Within HSE06, Hf3LaLiO9Sr (space group #156) is found to have a calculated energy gap of 5.25 eV.
Within GW (G0W0 from PBE), BrCa2ClH2 (space group #99) (-2% (001) biaxial strain) is found to have a calculated energy gap of 6.23 eV.
ordered Cd0.2Zn0.8Se (space group #119) was studied in r2SCAN, where its calculated energy gap equals 1.46 eV. As measured, Cd0.2Zn0.8Se (alloy, zincblende, F-43m) has a band gap of 2.37 eV (film, 300 K, spectroscopic ellipsometry).
Within rSCAN, AlAsIn2P2 (space group #156) is found to have a calculated energy gap of 1.07 eV.